With rVV10, we obtain for H2Cd2O3 [P-3m1] a lowest optical phonon at the zone centre (negative if imaginary) of 65.63 cm⁻¹.

With HISS, we obtain for LaAl2Si2 [P-3m1] (+2% biaxial strain in the (0001) plane) a calculated band gap of 0.00 eV.

With PET-MAD-S 1.6 (machine-learned potential), we obtain for rhombohedral CdHg$_{3}$SeTe$_{3}$ [#160] an elastic constant C44 of 8.48 GPa, a Poisson's ratio (Hill average) of 0.372, a longitudinal speed of sound in a polycrystal of 2.770 km/s, a transverse speed of sound in a polycrystal of 1.249 km/s and an elastic Debye temperature of 129.6 K.

Calculations on trigonal SrLaAu$_{2}$P$_{2}$ [#164] with SOGGA yield a volume of 21.8 Å³/atom.

With PET-OMat-S (machine-learned potential), we obtain for hexagonal YSH [#194] ((11$\bar{2}$0) in-plane biaxial strain of +2%, no out-of-plane cell relaxation) a lowest optical phonon at the zone centre (negative if imaginary) of 107.9 cm⁻¹.

With DFT-PBEsol, we obtain for cubic perovskite cesium magnesium chloride a volume of 25.4 Å³/atom.

Calculations on hexagonal HfTiB$_{4}$ [#191] (1/1 superlattice) with DFT (r2SCAN) yield a density of 8.109 g/cm³, a mean distance to the nearest neighbour of 2.002 Å, a lattice constant a of 3.083 Å, a lattice constant c of 6.706 Å, a mean distance from Ti to its 12 nearest neighbours of 2.388 Å and a mean distance from Hf to its 12 nearest neighbours of 2.504 Å.

Calculations on rhombohedral LiInSn$_{2}$O$_{6}$ [#146] with DFT-PBEsol yield a static permittivity of 13.6.

Calculations on tetragonal Cs$_{3}$O$_{4}$F [#139] with AM05 yield a density of states within about 0.2 eV of the Fermi level of 1.590 states/eV per atom.

Calculations on TiPdNiSn [F-43m] with OFR2 yield a density of states within about 0.2 eV of the Fermi level of 0.634 states/eV per atom and a mean Fermi velocity of 3.399 10⁵ m/s.

Experimentally, NiPtF6 (R-3) has a volume of 12.00 Å³/atom (diffraction). With DFT-PBEsol, we obtain for NiPtF6 [R-3] a volume of 11.9 Å³/atom.

With DFT (r2SCAN), we obtain for tetragonal Ga$_{2}$GeS [#122] (at p = 4 GPa) a calculated smallest direct gap of 1.557 eV.